Calculated properties

| Compound | Symmetry | System | Functional | Remark | Result | expt. |
|---|---|---|---|---|---|---|
| Hg4S2SeTe | Cm | - | DFT-PBEsol | without LO-TO splitting | highest-frequency Γ mode without LO–TO splitting 254 cm^-1 | - |
| Fe8HfTaZr2 | P3m1 | - | DFT-r2SCAN | - | net magnetization 1.2 Bohr magnetons per atom | - |
| monoclinic ZrO2 | P21/c | (001) surface, 5.2 Å film | DFT-PBE | - | ionization energy 6.9 eV | - |
| ordered Hf0.75Zr0.25C | R-3m | neutral carbon-site vacancy (next to 3 Hf and 3 Zr), 32-atom supercell, elemental reference states | PET-MAD-S 1.6 (machine-learned potential) | - | E_f 1.4 eV | - |
| CaF2 | Pnma | - | DFT-PBEsol | - | ΔE_f -3.9 eV per atom | CaF2 (Fm-3m): formation enthalpy -4.215 eV/atom (298 K) |
| HfSi2Te8Ti | - | ultrathin sheet | LDA+SOC | doubtful: it includes the strain energy of another functional's geometry | ΔE_f -0.3 eV per atom | - |
| ZrTiO4 | Pmma | (100) surface, 3.9 Å film | RPBE | - | calculated E_g (direct) 3.137 eV | bulk ZrTiO4 (alloy, Pbcn): band gap 3.65 eV (diffuse reflectance at room temperature) |
| LaLuTe6 | - | ultrathin sheet, biaxial strain ε_∥ = +2.4% | revPBE | doubtful | D(E) averaged from about 0.4 eV below to about 0.4 eV above E_F 0.330 states/eV per atom | - |
| ε-tantalum mononitride | P-62m | (10-10) facet, film 12.0 angstroms in thickness | DFT (LDA) | - | surface energy γ 3.4 J m-2 | - |
| AlAs2Ga2P | Imm2 | (010) facet, film 4.0 angstroms in thickness | DFT-PBEsol | - | calculated band-gap energy 1.8 eV | - |
| Ti2TaCo3 | Cm | Nb substituting for Ta (11-fold site), 25% Nb | DFT-r2SCAN | - | a-axis lattice constant 11.32 Å; b-axis length 3.661 Å; unit-cell parameter c 7.746 Å; ⟨d_NN⟩ (dopant site, 11-fold coordination) 2.721 Å; relative change in volume per atom 0.052 % | - |
| AgAlSe2 (silver aluminium selenide) | I212121 | mercury incorporated on the silver sublattice, -1.5% biaxial strain in the (100) plane, 1/8 doping | DFT-PBE | - | a-axis lattice constant 5.938 Å; b-axis length 6.230 Å; unit-cell parameter c 10.96 Å; ⟨d_NN⟩ (dopant site, 4-fold coordination) 2.819 Å; relative change in volume per atom 1.411 % | - |
| Br5KSn2 | I4/mcm | neutral tin-site vacancy, supercell size: 32 atoms | DFT-PBE | - | average outward relaxation of the first-neighbor shell around the defect 0.091 Å; largest atomic shift in the host crystal 1.125 Å | - |
| ordered Sc0.5Al0.5N | P4/mmm | - | DFT-PBE | - | Debye temperature derived from elastic moduli 968.3 K | - |
| ordered Si0.5Ge0.5 | P1 | neutral germanium-site vacancy (site 4 of 4), supercell size: 32 atoms | DFT-PBEsol | - | average outward relaxation of the first-neighbor shell around the defect -0.297 Å; largest atomic shift in the host crystal 0.545 Å | - |
| Al3As2Sb | I-4m2 | (100) facet, film 8.3 angstroms in thickness | DFT-HSE06 | - | calculated E_g (direct) 1.933 eV | - |
| Fe3Al | - | (110) film, about 8 Å thick, with Ru for the outermost Fe | DFT-PBE | - | D(E) averaged from about 0.2 eV below to about 0.2 eV above E_F 1.050 states/eV per atom; near-E_F spin polarization -11.65 %; largest on-site spin moment 2.335 Bohr magnetons | - |
| ordered In0.25Ga0.75Sb | P-43m | cadmium incorporated on the gallium sublattice, substitution level 1/12 | PET-MAD-S 1.6 (machine-learned potential) | - | energy of substitution 0.3 eV | - |
| CdIn2Se4 | I-42m | (101) surface, 15.9 Å film | DFT-PBE | - | ⟨d_NN⟩ 2.593 Å; height difference between the highest and lowest nuclei in the film 14.96 Å; minimum distance between any two atoms 2.490 Å | - |
| PdSn | Pnma | (100) surface, 6.2 Å film | DFT-PBE | - | surface energy γ 1.0 J m-2 | - |
| AsGa4PSb2 | P-42m | - | PET-OMat-S (machine-learned potential) | - | G_Hill 34.24 GPa; Young's modulus (Voigt–Reuss–Hill average) 84.48 GPa; highest Γ-point phonon frequency of the simulation cell 296.6 cm^-1; energy of mixing ΔE_mix (reference states: Ga4As3P and Ga4Sb3P, both in space group P-43m) 17.21 meV/atom; Voigt-Reuss-Hill Poisson ratio ν_VRH 0.234; theoretical Vickers hardness (H_v, empirical model) 5.170 GPa | - |
| ScGaN2 | Pmn21 | - | PET-OMat-S (machine-learned potential) | - | bulk modulus B 143 GPa | - |
| ordered Al0.75In0.25N | Pm-3m | neutral nitrogen-site vacancy (next to 6 Al), supercell size: 32 atoms | DFT-PBE | doubtful: the moment doesn't fit the electron count, so bands are partly filled on this k-mesh | calculated largest eigenvalue gap in the neighborhood of the Fermi level 1.963 eV; calculated ε(lowest unoccupied) − ε(highest occupied) 0.000 eV | - |
| ordered Sc0.6Al0.4N | C2/m | (100) facet, film 13.2 angstroms in thickness | DFT-PBE | - | electron affinity 3.1 eV | - |